First-principles data

Experimentally, unstrained Hf3Ni2Si3 (Cmcm) has a volume of 15.35 Å³/atom (diffraction). We ran r²SCAN on Hf3Ni2Si3 (Cmcm) (+1.5% biaxial strain in the (001) plane) and found that its cell volume per atom is 15.4 A^3/atom.

When Cd4SSeTe2 (R3m) (+4.5% biaxial strain in the (0001) plane) is calculated with Stillinger-Weber (force field), the cell volume per atom is 31.7 A^3/atom.

We ran PBE+D3(BJ) on GeSiC2 (P-6m2) and found that its cell volume per atom is 14.9 A^3/atom.

When NaIn (Fd-3m) is measured, the volume is 24.63 Å³/atom (diffraction). We ran MACE-MPA-0 (machine-learned potential) on NaIn (#59) and found that its cell volume per atom is 28.0 A^3/atom.

When Bi3AlO6 (#146) (-3% (0001) biaxial strain) is calculated with PBE, the cell volume per atom is 14.4 A^3/atom.

We ran EAM (force field) on Fe6CoPt (#123) and found that its cell volume per atom is 11.5 A^3/atom.

We ran PBE on LiMg6InO8 (P4/mmm) and found that its cell volume per atom is 10.1 A^3/atom.

We ran r²SCAN on Ga2PSb (#115) and found that its cell volume per atom is 24.4 A^3/atom.